Relaxed structures from a DFT study of Mn on Ge's site in GeO2 (P3121)

They can include metastable forms and reference structures, such as a clean host or a free molecule. Learned potentials proposed many of the starting structures, and made any amorphous part.

A periodic cell (Ge53MnO108, charge -1, atomic moments summing to 3.8 μB), relaxed in r2SCAN:
162
Lattice="7.4813 -4.3193 -11.3487 0 8.6387 -11.3487 7.4813 4.3193 11.3487" pbc="T T T"
O 8.055 2.575 -17.513
Ge 6.381 2.382 -17.029
O 5.738 3.949 -16.543
O 6.162 1.326 -15.627
O 3.673 5.643 -15.646
O 8.658 5.663 -15.615
Ge 7.207 0 -15.132
Ge 4.721 4.32 -15.146
Ge 9.687 4.322 -15.125
O 8.645 2.991 -14.637
O 6.146 7.313 -14.646
O 11.154 7.317 -14.617
O 8.221 0.374 -13.737
O 5.722 4.69 -13.742
O 10.683 4.688 -13.711
Ge 8.844 1.939 -13.231
Ge 11.331 6.247 -13.223
Ge 6.309 6.27 -13.224
O 5.536 1.708 -12.754
O 3.039 5.955 -12.772
O 7.989 6.026 -12.743
O 8.02 2.661 -11.845
O 10.501 6.943 -11.827
O 5.485 6.974 -11.844
Ge 8.875 -1.823 -11.355
Ge 3.78 6.782 -11.37
Ge 6.35 2.408 -11.347
Ge 11.342 2.362 -11.325
Ge 8.824 6.708 -11.349
O 8.182 -0.233 -10.952
O 3.035 8.3 -11.017
O 5.719 3.979 -10.882
O 8.205 8.278 -10.856
O 10.719 3.938 -10.845
O 13.214 8.241 -10.85
O 3.682 5.695 -9.963
O 8.732 -2.72 -9.884
O 11.15 1.301 -9.927
O 6.151 1.364 -9.938
O 8.658 5.65 -9.944
O 13.635 5.609 -9.925
Ge 7.215 0.026 -9.498
Ge 9.702 4.322 -9.455
Ge 4.703 4.362 -9.487
Mn 2.035 8.636 -9.457
Ge 7.186 8.639 -9.458
Ge 12.206 8.639 -9.458
O 6.154 -1.288 -8.99
O 3.669 3.018 -8.988
O 8.66 2.993 -8.966
O 1.25 7.037 -9.031
O 6.157 7.306 -8.964
O 11.158 7.316 -8.958
O 8.212 0.369 -8.076
O 5.726 4.683 -8.076
O 8.206 9 -8.061
O 13.216 9.037 -8.067
O 10.708 4.69 -8.05
O 3.035 8.976 -7.898
Ge 6.357 -2.342 -7.587
Ge 8.846 1.927 -7.569
Ge 3.861 1.958 -7.589
Ge 1.393 6.142 -7.558
Ge 6.338 6.249 -7.562
Ge 11.347 6.254 -7.559
O 8.005 -2.591 -7.055
O 5.529 1.712 -7.083
O 10.518 1.697 -7.072
O 8.017 6.011 -7.078
O 13.017 6.016 -7.074
O 3.052 5.894 -7.005
O 5.513 -1.665 -6.189
O 3.034 2.622 -6.178
O 8.026 2.625 -6.167
O 13.017 2.612 -6.16
O 5.528 6.94 -6.153
O 10.514 6.945 -6.162
O 10.521 -1.635 -6.143
Ge 3.849 -1.927 -5.692
Ge 8.853 -1.909 -5.667
Ge 1.362 2.381 -5.684
Ge 6.35 2.398 -5.679
Ge 11.344 2.379 -5.669
Ge 3.851 6.702 -5.661
Ge 8.838 6.706 -5.679
O 3.2 -0.368 -5.204
O 8.204 -0.345 -5.175
O 0.739 3.946 -5.179
O 5.733 3.972 -5.191
O 10.713 3.95 -5.184
O 3.243 8.271 -5.151
O 8.2 8.27 -5.192
O 1.164 1.33 -4.278
O 6.158 1.345 -4.272
O 11.157 1.331 -4.26
O 8.66 5.649 -4.274
O 6.146 9.966 -4.269
O 3.689 5.669 -4.231
Ge 2.205 -0.001 -3.79
Ge 7.188 0.005 -3.778
Ge 12.202 0 -3.769
Ge 4.719 4.32 -3.783
Ge 9.703 4.32 -3.783
Ge 7.188 8.634 -3.789
O 3.689 2.971 -3.334
O 8.66 2.991 -3.292
O 13.643 2.995 -3.287
O 6.158 7.295 -3.293
O 11.156 7.309 -3.306
O 8.657 11.617 -3.299
O 3.243 0.369 -2.416
O 8.202 0.369 -2.376
O 13.22 0.371 -2.373
O 5.734 4.668 -2.377
O 10.714 4.69 -2.383
O 8.205 8.985 -2.393
Ge 3.851 1.938 -1.905
Ge 8.838 1.934 -1.887
Ge 13.863 1.938 -1.885
Ge 6.35 6.242 -1.888
Ge 11.344 6.261 -1.897
Ge 8.853 10.549 -1.899
O 0.573 1.743 -1.4
O 5.528 1.699 -1.413
O 10.514 1.694 -1.403
O 3.034 6.017 -1.388
O 8.026 6.014 -1.399
O 5.513 10.304 -1.378
O 3.052 2.745 -0.56
O 8.017 2.628 -0.488
O 13.017 2.624 -0.492
O 5.53 6.927 -0.483
O 10.518 6.942 -0.493
O 8.006 11.229 -0.511
Ge 6.338 2.39 -0.004
Ge 11.346 2.385 -0.007
Ge 8.846 6.712 0.003
Ge 6.357 10.981 0.02
O 10.706 3.95 0.482
O 5.725 3.956 0.508
O 8.21 8.27 0.508
O 6.157 1.334 1.398
O 11.159 1.325 1.392
O 8.66 5.647 1.4
Ge 4.703 4.277 1.92
Ge 9.702 4.318 1.888
Ge 7.214 8.613 1.931
O 3.683 2.943 2.396
O 8.657 2.99 2.378
O 6.15 7.276 2.373
O 5.72 4.66 3.314
O 10.72 4.701 3.278
O 8.183 8.871 3.384
Ge 3.779 1.856 3.804
Ge 8.824 1.932 3.783
Ge 6.35 6.231 3.781
O 5.485 1.665 4.278
O 10.501 1.696 4.261
O 8.02 5.978 4.279
O 7.989 2.612 5.178
Ge 6.308 2.37 5.658
O 5.721 3.949 6.175

A periodic cell (Ge53MnO108, atomic moments summing to 2.9 μB), relaxed in r2SCAN:
162
Lattice="7.4813 -4.3193 -11.3487 0 8.6387 -11.3487 7.4813 4.3193 11.3487" pbc="T T T"
O 8.04 2.579 -17.476
Ge 6.356 2.384 -17.007
O 5.731 3.958 -16.53
O 6.157 1.326 -15.608
O 8.661 5.649 -15.632
O 3.677 5.656 -15.618
Ge 7.209 -0.001 -15.131
Ge 4.719 4.325 -15.127
Ge 9.702 4.318 -15.138
O 8.658 2.992 -14.641
O 6.167 7.315 -14.642
O 11.158 7.301 -14.644
O 8.22 0.368 -13.73
O 5.72 4.697 -13.72
O 10.708 4.68 -13.731
Ge 8.848 1.938 -13.236
Ge 11.346 6.245 -13.24
Ge 6.343 6.268 -13.229
O 5.541 1.705 -12.749
O 3.046 6.037 -12.728
O 8.018 6.023 -12.746
O 8.029 2.644 -11.838
O 10.528 6.941 -11.837
O 5.528 6.978 -11.829
Ge 8.874 -1.843 -11.412
Ge 6.356 2.407 -11.347
Ge 11.348 2.374 -11.339
Ge 8.853 6.708 -11.348
Ge 13.839 6.688 -11.339
Ge 3.854 6.752 -11.326
O 8.217 -0.295 -10.888
O 10.723 3.947 -10.854
O 5.722 3.976 -10.865
O 3.189 8.333 -10.873
O 8.226 8.277 -10.86
O 13.216 8.263 -10.853
O 8.746 -2.921 -10.025
O 11.154 1.311 -9.94
O 6.16 1.351 -9.942
O 13.659 5.64 -9.926
O 3.687 5.689 -9.924
O 8.667 5.652 -9.945
Ge 7.21 0.021 -9.469
Ge 4.717 4.34 -9.458
Ge 9.709 4.32 -9.456
Mn 2.164 8.632 -9.459
Ge 7.215 8.638 -9.457
Ge 12.198 8.638 -9.457
O 6.178 -1.323 -8.987
O 3.673 3.007 -8.973
O 8.666 2.989 -8.97
O 6.173 7.31 -8.963
O 11.162 7.305 -8.966
O 1.261 7.234 -8.886
O 8.221 0.367 -8.063
O 5.735 4.687 -8.056
O 10.719 4.683 -8.053
O 8.226 9 -8.055
O 13.216 9.013 -8.062
O 3.191 8.939 -8.048
Ge 6.357 -2.371 -7.574
Ge 3.867 1.944 -7.574
Ge 8.857 1.932 -7.568
Ge 11.352 6.249 -7.561
Ge 6.365 6.252 -7.561
Ge 1.391 6.156 -7.499
O 8.032 -2.61 -7.096
O 5.54 1.702 -7.081
O 10.529 1.691 -7.076
O 8.04 6.016 -7.075
O 13.025 6.015 -7.069
O 3.062 5.92 -7.013
O 5.536 -1.686 -6.169
O 10.526 -1.722 -6.187
O 3.039 2.621 -6.168
O 8.038 2.626 -6.164
O 13.023 2.613 -6.164
O 5.548 6.945 -6.156
O 10.533 6.946 -6.16
Ge 3.864 -1.926 -5.673
Ge 8.853 -1.933 -5.686
Ge 1.366 2.38 -5.677
Ge 6.363 2.393 -5.679
Ge 11.349 2.384 -5.673
Ge 3.88 6.697 -5.654
Ge 8.859 6.709 -5.671
O 3.226 -0.362 -5.184
O 8.226 -0.365 -5.19
O 0.738 3.95 -5.184
O 5.74 3.965 -5.191
O 10.72 3.954 -5.186
O 3.235 8.267 -5.189
O 8.226 8.277 -5.183
O 1.176 1.326 -4.272
O 6.175 1.334 -4.277
O 11.156 1.325 -4.272
O 8.669 5.652 -4.269
O 6.165 9.96 -4.272
O 3.693 5.66 -4.237
Ge 2.22 0 -3.776
Ge 7.215 0.001 -3.787
Ge 12.2 -0.007 -3.787
Ge 4.734 4.319 -3.783
Ge 9.71 4.319 -3.783
Ge 7.215 8.637 -3.779
O 3.694 2.978 -3.328
O 8.669 2.987 -3.296
O 13.639 2.992 -3.304
O 6.175 7.304 -3.288
O 11.157 7.313 -3.293
O 8.662 11.627 -3.281
O 3.236 0.37 -2.378
O 8.226 0.362 -2.384
O 13.212 0.36 -2.385
O 5.74 4.673 -2.375
O 10.72 4.684 -2.38
O 8.226 9.002 -2.376
Ge 3.879 1.941 -1.912
Ge 8.858 1.929 -1.894
Ge 13.838 1.934 -1.905
Ge 6.363 6.244 -1.886
Ge 11.349 6.254 -1.892
Ge 8.854 10.57 -1.879
O 0.558 1.735 -1.435
O 5.547 1.692 -1.409
O 10.532 1.691 -1.405
O 3.04 6.016 -1.396
O 8.038 6.011 -1.4
O 5.536 10.323 -1.395
O 3.062 2.716 -0.551
O 8.039 2.622 -0.49
O 13.025 2.621 -0.494
O 5.54 6.934 -0.483
O 10.529 6.946 -0.488
O 8.032 11.245 -0.468
Ge 6.364 2.386 -0.004
Ge 11.351 2.388 -0.003
Ge 8.857 6.705 0.003
O 5.734 3.951 0.491
O 10.718 3.955 0.487
O 8.22 8.27 0.496
O 6.172 1.327 1.398
O 11.161 1.332 1.401
O 8.666 5.648 1.405
Ge 4.715 4.296 1.893
Ge 9.708 4.317 1.891
Ge 7.209 8.615 1.903
O 3.684 2.947 2.359
O 8.667 2.986 2.38
O 6.16 7.285 2.377
O 5.721 4.66 3.299
O 10.722 4.691 3.288
O 8.216 8.928 3.322
Ge 3.852 1.881 3.759
Ge 8.852 1.93 3.784
Ge 6.355 6.229 3.782
O 5.526 1.658 4.264
O 10.527 1.696 4.274
O 8.028 5.992 4.275
O 8.016 2.613 5.182
Ge 6.339 2.369 5.664
O 5.719 3.941 6.154

A periodic cell (Ge53MnO108, charge +2, atomic moments summing to 1 μB), relaxed in r2SCAN:
162
Lattice="7.4813 -4.3193 -11.3487 0 8.6387 -11.3487 7.4813 4.3193 11.3487" pbc="T T T"
O 8.012 2.704 -17.561
Ge 6.342 2.404 -17.018
O 5.744 3.978 -16.523
O 6.216 1.348 -15.613
O 8.663 5.646 -15.62
O 3.69 5.675 -15.6
Ge 7.246 0.004 -15.133
Ge 4.728 4.338 -15.121
Ge 9.72 4.321 -15.142
O 8.689 2.973 -14.671
O 11.168 7.29 -14.662
O 6.183 7.34 -14.636
O 8.252 0.351 -13.718
O 5.722 4.713 -13.706
O 10.735 4.673 -13.741
Ge 8.878 1.936 -13.253
Ge 6.4 6.272 -13.255
Ge 11.354 6.247 -13.249
O 5.565 1.702 -12.76
O 3.035 6.046 -12.756
O 8.058 6.019 -12.744
O 8.058 2.619 -11.845
O 5.557 6.967 -11.838
O 10.551 6.954 -11.844
Ge 6.384 2.39 -11.359
Ge 3.932 6.567 -11.359
Ge 13.84 6.727 -11.362
Ge 8.881 6.717 -11.341
O 10.723 3.985 -10.88
O 8.224 8.279 -10.866
O 13.249 8.303 -10.852
O 8.297 -0.392 -10.784
O 5.74 3.951 -10.848
O 3.236 8.196 -10.752
O 8.813 -3.056 -9.954
O 6.195 1.319 -9.962
O 11.18 1.368 -9.967
O 3.696 5.614 -9.915
O 8.678 5.663 -9.939
O 13.711 5.7 -9.925
Ge 9.719 4.325 -9.464
Mn 2.287 8.641 -9.463
Ge 7.224 8.641 -9.457
Ge 12.208 8.641 -9.458
Ge 7.223 0.008 -9.42
Ge 4.754 4.271 -9.419
O 6.227 -1.373 -8.989
O 8.681 2.99 -8.973
O 6.16 7.322 -8.96
O 11.179 7.298 -8.982
O 1.333 7.381 -8.967
O 3.696 2.959 -8.945
O 3.236 9.087 -8.173
O 10.743 4.673 -8.066
O 8.228 9.002 -8.052
O 13.252 8.978 -8.067
O 8.25 0.37 -8.04
O 5.749 4.686 -8.027
Ge 6.358 -2.402 -7.555
Ge 8.881 1.947 -7.562
Ge 11.367 6.242 -7.576
Ge 6.399 6.257 -7.566
Ge 3.884 1.899 -7.54
Ge 1.407 6.206 -7.476
O 8.049 -2.625 -7.096
O 5.567 1.681 -7.072
O 10.552 1.691 -7.076
O 8.073 6.021 -7.089
O 13.044 6.012 -7.078
O 3.098 6.087 -7.089
O 5.55 -1.692 -6.162
O 10.516 -1.724 -6.16
O 8.06 2.635 -6.158
O 13.046 2.622 -6.154
O 10.564 6.94 -6.167
O 5.586 6.972 -6.164
O 3.07 2.622 -6.15
Ge 3.873 -1.924 -5.667
Ge 8.827 -1.933 -5.67
Ge 1.396 2.388 -5.662
Ge 6.385 2.397 -5.677
Ge 11.369 2.388 -5.672
Ge 8.89 6.708 -5.678
Ge 3.93 6.727 -5.644
O 3.249 -0.351 -5.177
O 8.221 -0.358 -5.195
O 0.768 3.973 -5.201
O 5.743 3.965 -5.197
O 10.737 3.954 -5.183
O 3.23 8.285 -5.219
O 8.259 8.276 -5.186
O 11.178 1.33 -4.271
O 6.189 1.358 -4.259
O 3.692 5.645 -4.279
O 8.686 5.654 -4.276
O 6.183 9.944 -4.28
O 1.208 1.353 -4.243
Ge 2.237 0.003 -3.775
Ge 7.234 0.028 -3.778
Ge 12.206 -0.013 -3.795
Ge 4.75 4.323 -3.784
Ge 9.723 4.322 -3.784
Ge 7.234 8.616 -3.791
O 3.691 3.001 -3.287
O 8.684 2.992 -3.287
O 13.694 2.983 -3.302
O 6.187 7.288 -3.306
O 11.179 7.317 -3.293
O 8.662 11.637 -3.295
O 13.227 0.346 -2.397
O 3.234 0.358 -2.352
O 8.262 0.366 -2.384
O 5.746 4.678 -2.373
O 10.742 4.69 -2.389
O 8.225 9 -2.375
Ge 3.93 1.916 -1.924
Ge 8.89 1.935 -1.888
Ge 13.822 1.921 -1.901
Ge 6.385 6.247 -1.89
Ge 11.37 6.255 -1.894
Ge 8.828 10.575 -1.898
O 0.529 1.622 -1.358
O 5.585 1.669 -1.402
O 10.564 1.701 -1.399
O 3.07 6.019 -1.415
O 8.059 6.007 -1.408
O 5.551 10.335 -1.405
O 3.098 2.556 -0.479
O 8.073 2.621 -0.477
O 13.043 2.631 -0.49
O 10.551 6.95 -0.49
O 5.567 6.962 -0.494
O 8.05 11.268 -0.472
Ge 1.406 2.438 -0.094
Ge 6.399 2.385 0
Ge 11.367 2.4 0.009
Ge 3.884 6.745 -0.026
Ge 8.879 6.696 -0.004
O 5.746 3.956 0.457
O 10.739 3.968 0.496
O 8.246 8.272 0.471
O 6.162 1.323 1.395
O 11.181 1.347 1.418
O 8.683 5.655 1.409
Ge 9.719 4.318 1.897
Ge 4.756 4.373 1.852
Ge 7.221 8.635 1.853
O 3.694 3.033 2.348
O 8.675 2.982 2.375
O 6.193 7.326 2.397
O 8.299 9.036 3.215
O 5.746 4.692 3.278
O 10.727 4.658 3.31
Ge 8.88 1.927 3.776
Ge 3.929 2.076 3.789
Ge 6.384 6.254 3.793
O 5.553 1.675 4.27
O 10.549 1.688 4.279
O 8.059 6.024 4.278
O 8.055 2.624 5.178
Ge 6.396 2.372 5.686
O 5.714 3.929 6.136

A periodic cell (Ge53MnO108, charge -2, atomic moments summing to 4.7 μB), relaxed in r2SCAN:
162
Lattice="7.4813 -4.3193 -11.3487 0 8.6387 -11.3487 7.4813 4.3193 11.3487" pbc="T T T"
O 8.069 2.537 -17.46
Ge 6.386 2.382 -17.017
O 5.738 3.949 -16.547
O 3.702 5.661 -15.651
O 6.137 1.324 -15.619
O 8.693 5.674 -15.621
Ge 7.195 0.004 -15.134
Ge 4.737 4.334 -15.144
Ge 9.707 4.331 -15.111
O 6.195 7.286 -14.671
O 8.649 3.016 -14.618
O 11.187 7.307 -14.618
O 5.765 4.681 -13.755
O 8.214 0.392 -13.748
O 10.715 4.691 -13.703
Ge 8.837 1.948 -13.222
Ge 11.384 6.243 -13.219
Ge 6.371 6.255 -13.239
O 3.105 6.013 -12.756
O 8.057 6.019 -12.766
O 5.538 1.719 -12.743
O 8.017 2.691 -11.846
O 10.548 6.939 -11.826
O 5.587 6.956 -11.842
Ge 8.867 6.709 -11.36
Ge 3.861 6.89 -11.371
Ge 8.794 -1.829 -11.319
Ge 6.351 2.431 -11.338
O 8.147 -0.181 -10.994
O 3.238 8.434 -11.018
O 5.711 4.005 -10.896
O 13.233 8.221 -10.854
O 8.261 8.283 -10.859
O 10.735 3.912 -10.834
O 13.567 5.529 -9.978
O 8.689 5.653 -9.954
O 3.694 5.759 -9.987
O 8.42 -2.68 -9.884
O 11.144 1.265 -9.919
O 6.156 1.405 -9.919
Ge 7.207 0.033 -9.516
Ge 9.719 4.32 -9.454
Ge 4.689 4.412 -9.509
Mn 1.987 8.647 -9.458
Ge 7.24 8.644 -9.461
Ge 12.244 8.642 -9.459
O 8.666 3.003 -8.961
O 3.662 3.06 -9.004
O 0.925 7.023 -9.032
O 6.212 7.306 -8.986
O 6.086 -1.203 -8.942
O 11.179 7.339 -8.942
O 8.22 0.367 -8.096
O 5.722 4.698 -8.096
O 8.26 9.004 -8.062
O 13.234 9.064 -8.066
O 10.717 4.701 -8.047
O 3.234 8.852 -7.891
Ge 6.406 -2.322 -7.612
Ge 8.842 1.922 -7.575
Ge 3.866 1.998 -7.61
Ge 1.307 6.163 -7.604
Ge 6.335 6.26 -7.572
Ge 11.355 6.266 -7.556
O 8.045 -2.601 -7.062
O 5.526 1.734 -7.089
O 10.515 1.695 -7.076
O 2.986 5.911 -7.063
O 8.007 6.013 -7.063
O 13.024 6.021 -7.068
O 5.568 -1.668 -6.185
O 10.583 -1.673 -6.169
O 3.026 2.64 -6.193
O 8.025 2.622 -6.172
O 13.019 2.606 -6.176
O 5.496 6.931 -6.178
O 10.514 6.947 -6.16
Ge 3.901 -1.912 -5.699
Ge 8.916 -1.921 -5.688
Ge 1.355 2.383 -5.701
Ge 6.349 2.397 -5.678
Ge 11.35 2.371 -5.677
Ge 3.802 6.71 -5.727
Ge 8.839 6.713 -5.676
O 3.234 -0.36 -5.213
O 8.263 -0.353 -5.192
O 0.726 3.938 -5.176
O 10.726 3.944 -5.184
O 5.72 3.96 -5.18
O 8.21 8.279 -5.184
O 3.256 8.274 -5.136
O 1.168 1.317 -4.304
O 6.18 1.321 -4.289
O 11.164 1.316 -4.272
O 3.671 5.674 -4.282
O 8.673 5.652 -4.271
O 6.2 10.003 -4.244
Ge 2.226 0.003 -3.806
Ge 7.224 -0.013 -3.809
Ge 12.222 -0.003 -3.774
Ge 4.684 4.328 -3.789
Ge 9.718 4.324 -3.786
Ge 7.227 8.661 -3.762
O 3.669 2.983 -3.297
O 8.674 2.996 -3.299
O 13.62 3.005 -3.296
O 6.181 7.331 -3.28
O 11.162 7.333 -3.297
O 8.688 11.623 -3.293
O 3.255 0.384 -2.433
O 8.212 0.368 -2.391
O 13.223 0.378 -2.372
O 5.72 4.69 -2.398
O 10.728 4.704 -2.388
O 8.272 9.002 -2.383
Ge 3.805 1.949 -1.853
Ge 8.841 1.933 -1.896
Ge 13.87 1.946 -1.9
Ge 6.349 6.251 -1.894
Ge 11.351 6.276 -1.894
Ge 8.918 10.571 -1.884
O 0.59 1.79 -1.457
O 5.499 1.721 -1.399
O 10.517 1.698 -1.411
O 3.026 6.009 -1.382
O 8.025 6.021 -1.399
O 5.569 10.317 -1.383
O 8.011 2.632 -0.507
O 13.026 2.624 -0.5
O 2.99 2.745 -0.514
O 5.526 6.911 -0.481
O 10.516 6.952 -0.495
O 8.049 11.243 -0.505
Ge 6.337 2.389 -0.003
Ge 11.356 2.379 -0.014
Ge 3.865 6.649 0.036
Ge 8.843 6.722 0.002
Ge 6.407 10.969 0.044
O 10.717 3.945 0.474
O 5.723 3.951 0.52
O 8.216 8.276 0.522
O 6.211 1.343 1.411
O 11.179 1.308 1.373
O 8.668 5.644 1.39
Ge 4.691 4.233 1.935
Ge 9.721 4.326 1.882
Ge 7.205 8.61 1.944
O 6.154 7.241 2.349
O 3.7 2.881 2.409
O 8.688 2.996 2.384
O 5.713 4.639 3.322
O 10.737 4.734 3.263
O 8.15 8.832 3.417
Ge 3.86 1.759 3.803
Ge 8.867 1.939 3.789
Ge 6.349 6.213 3.768
O 5.584 1.692 4.277
O 10.548 1.711 4.255
O 8.017 5.957 4.273
O 8.057 2.628 5.196
Ge 6.371 2.394 5.671
O 5.766 3.968 6.183

A periodic cell (Ge23MnO48, charge +3), relaxed in HSE06 with forces of up to 0.14 eV/Å left:
72
Lattice="-4.9875 -8.6387 0 -9.9751 0 0 0 0 -11.3487" pbc="T T T"
Ge -8.614 -6.284 -11.344
O -9.264 -4.732 -10.894
O -1.762 -0.35 -10.84
O -4.156 -4.747 -10.715
O -6.727 -0.548 -10.632
O -13.553 -7.487 -10.05
O -8.799 -7.328 -9.957
O -6.288 -3.126 -9.99
O -11.196 -2.897 -9.957
Ge -10.223 -4.253 -9.549
Mn -7.659 -0.003 -9.462
Ge -2.776 -0.001 -9.458
Ge -5.235 -4.387 -9.365
O -6.201 -5.75 -8.961
O -3.807 -1.317 -8.962
O -11.277 -5.514 -8.925
O -8.56 -1.162 -8.875
O -11.72 -8.092 -8.289
O -9.146 -3.89 -8.198
O -6.756 -8.288 -8.072
O -4.282 -3.906 -8.016
Ge -3.627 -2.355 -7.57
Ge -6.132 -6.764 -7.534
Ge -11.035 -6.429 -7.495
Ge -8.592 -2.533 -7.345
O -4.466 -6.955 -7.053
O -1.986 -2.62 -7.062
O -9.456 -6.89 -7.049
O -6.922 -2.543 -7.027
O -6.963 -6.028 -6.196
O -9.519 -1.657 -6.226
O -4.446 -1.669 -6.191
O -11.996 -6.069 -6.15
Ge -1.204 -1.927 -5.672
Ge -8.583 -6.263 -5.636
Ge -3.687 -6.284 -5.642
Ge -6.048 -1.922 -5.601
O -9.261 -4.709 -5.221
O -6.751 -0.397 -5.17
O -1.78 -0.376 -5.174
O -4.247 -4.728 -5.134
O -13.759 -7.333 -4.269
O -8.777 -7.316 -4.275
O -11.251 -2.991 -4.304
O -6.25 -3.017 -4.275
Ge -12.725 -8.638 -3.781
Ge -7.751 -8.635 -3.785
Ge -10.226 -4.3 -3.809
Ge -5.237 -4.335 -3.757
O -11.236 -5.62 -3.294
O -6.261 -5.643 -3.261
O -8.765 -1.308 -3.294
O -3.784 -1.32 -3.297
O -6.77 -8.257 -2.395
O -11.74 -8.237 -2.392
O -9.238 -3.911 -2.43
O -4.273 -3.922 -2.345
Ge -11.034 -6.713 -1.966
Ge -6.189 -6.709 -1.894
Ge -8.671 -2.358 -1.921
Ge -3.592 -2.37 -1.934
O -9.432 -6.966 -1.377
O -7.006 -2.58 -1.414
O -1.972 -2.608 -1.372
O -4.529 -6.978 -1.342
O -11.907 -6.091 -0.538
O -6.971 -6.021 -0.501
O -9.45 -1.688 -0.508
O -4.467 -1.74 -0.523
Ge -3.602 -6.104 -0.221
Ge -6.042 -2.213 -0.073
Ge -1.142 -1.876 -0.031

A periodic cell (Ge23MnO48, charge +2, net moment 1 μB), relaxed in HSE06 with forces of up to 0.13 eV/Å left:
72
Lattice="-4.9875 -8.6387 0 -9.9751 0 0 0 0 -11.3487" pbc="T T T"
Ge -8.621 -6.281 -11.346
O -9.26 -4.732 -10.875
O -1.763 -0.365 -10.839
O -4.179 -4.773 -10.736
O -6.738 -0.506 -10.704
O -13.597 -7.42 -9.978
O -8.793 -7.335 -9.963
O -6.277 -3.103 -9.973
O -11.202 -2.914 -9.959
Ge -10.22 -4.26 -9.517
Mn -7.672 -0.003 -9.461
Ge -2.771 -0.004 -9.458
Ge -5.235 -4.382 -9.389
O -6.216 -5.73 -8.951
O -3.797 -1.319 -8.954
O -11.264 -5.537 -8.934
O -8.606 -1.227 -8.939
O -11.724 -8.138 -8.22
O -9.165 -3.865 -8.173
O -6.757 -8.279 -8.074
O -4.277 -3.912 -8.03
Ge -3.628 -2.365 -7.565
Ge -6.137 -6.752 -7.533
Ge -11.058 -6.532 -7.545
Ge -8.589 -2.422 -7.455
O -9.457 -6.907 -7.062
O -1.985 -2.617 -7.06
O -4.478 -6.954 -7.043
O -6.935 -2.545 -7.04
O -11.985 -6.083 -6.18
O -6.978 -6.041 -6.189
O -4.454 -1.692 -6.186
O -9.509 -1.645 -6.241
Ge -8.61 -6.271 -5.651
Ge -3.663 -6.288 -5.651
Ge -1.177 -1.931 -5.681
Ge -6.071 -1.941 -5.621
O -9.262 -4.723 -5.202
O -6.743 -0.409 -5.167
O -1.778 -0.389 -5.17
O -4.242 -4.738 -5.137
O -13.744 -7.336 -4.274
O -8.779 -7.332 -4.288
O -11.237 -2.989 -4.306
O -6.251 -3.029 -4.283
Ge -10.223 -4.303 -3.8
Ge -5.234 -4.341 -3.761
Ge -7.726 -0.005 -3.782
Ge -2.764 -0.004 -3.785
O -6.25 -5.653 -3.256
O -11.241 -5.617 -3.283
O -8.746 -1.319 -3.291
O -3.784 -1.321 -3.282
O -6.77 -8.254 -2.397
O -11.736 -8.234 -2.394
O -9.234 -3.911 -2.422
O -4.274 -3.922 -2.357
Ge -11.063 -6.702 -1.943
Ge -6.17 -6.714 -1.883
Ge -8.647 -2.364 -1.91
Ge -3.618 -2.373 -1.913
O -9.447 -6.95 -1.377
O -6.995 -2.577 -1.38
O -1.988 -2.606 -1.371
O -4.527 -6.997 -1.321
O -11.928 -6.095 -0.525
O -6.977 -6.032 -0.501
O -9.462 -1.694 -0.52
O -4.47 -1.73 -0.508
Ge -3.607 -6.214 -0.112
Ge -6.067 -2.115 -0.019
Ge -1.145 -1.894 -0.029

A periodic cell (Ge23MnO48, charge +1, net moment 2 μB), relaxed in HSE06:
72
Lattice="-4.9875 -8.6387 0 -9.9751 0 0 0 0 -11.3487" pbc="T T T"
O -9.235 -4.73 -10.856
O -4.209 -4.767 -10.783
O -6.738 -0.464 -10.76
O -1.754 -0.387 -10.835
O -13.66 -7.396 -9.987
O -8.766 -7.332 -9.972
O -6.257 -3.059 -9.972
O -11.221 -2.965 -9.974
Ge -10.213 -4.286 -9.493
Mn -7.686 -0.002 -9.458
Ge -2.752 0 -9.458
Ge -5.226 -4.352 -9.423
O -6.231 -5.675 -8.942
O -11.246 -5.577 -8.942
O -3.774 -1.31 -8.946
O -8.68 -1.239 -8.923
O -11.72 -8.176 -8.162
O -6.745 -8.249 -8.079
O -9.194 -3.871 -8.135
O -4.249 -3.908 -8.06
Ge -11.087 -6.605 -7.56
Ge -3.62 -2.365 -7.565
Ge -6.126 -6.718 -7.547
Ge -8.592 -2.379 -7.518
O -9.467 -6.915 -7.057
O -1.978 -2.603 -7.056
O -4.477 -6.931 -7.043
O -6.946 -2.563 -7.049
O -11.973 -6.051 -6.189
O -6.978 -6.04 -6.191
O -9.48 -1.679 -6.214
O -4.461 -1.708 -6.187
Ge -8.615 -6.272 -5.666
Ge -3.644 -6.274 -5.661
Ge -1.148 -1.937 -5.679
Ge -6.091 -1.946 -5.648
O -9.25 -4.729 -5.184
O -6.736 -0.407 -5.166
O -1.759 -0.399 -5.162
O -4.242 -4.731 -5.144
O -13.733 -7.332 -4.287
O -8.763 -7.333 -4.297
O -11.238 -2.999 -4.306
O -6.256 -3.021 -4.294
Ge -7.734 -8.636 -3.784
Ge -10.222 -4.311 -3.796
Ge -5.233 -4.326 -3.771
Ge -7.72 0 -3.784
O -11.241 -5.619 -3.275
O -6.244 -5.64 -3.259
O -8.741 -1.309 -3.28
O -3.772 -1.305 -3.273
O -11.724 -8.23 -2.401
O -6.748 -8.237 -2.404
O -9.232 -3.907 -2.421
O -4.263 -3.905 -2.382
Ge -11.078 -6.693 -1.919
Ge -6.133 -6.702 -1.885
Ge -8.63 -2.366 -1.904
Ge -3.626 -2.362 -1.902
O -9.448 -6.931 -1.381
O -6.985 -2.594 -1.377
O -1.991 -2.598 -1.374
O -4.492 -6.963 -1.347
O -11.932 -6.075 -0.518
O -6.965 -6.037 -0.508
O -9.463 -1.709 -0.522
O -4.48 -1.716 -0.514
Ge -13.578 -6.26 -0.046
Ge -8.609 -6.275 -0.002
Ge -6.098 -2.033 -0.008
Ge -1.138 -1.92 -0.018
